DFT results

compound & symmetry & case & theory & calculated band-gap energy [eV] & measured \\
\hline
CrPCl & P6̄m2 & pressure: 6 GPa & rev-vdW-DF2 & 0.00 & - \\
ordered Ga₁.₅Al₀.₅O₃ & Cm & - & PBE0@PBE & 5.22 & Ga1.5Al0.5O3 (alloy, monoclinic beta, C2/m): band gap 5.15 eV (film, XPS energy loss onset) \\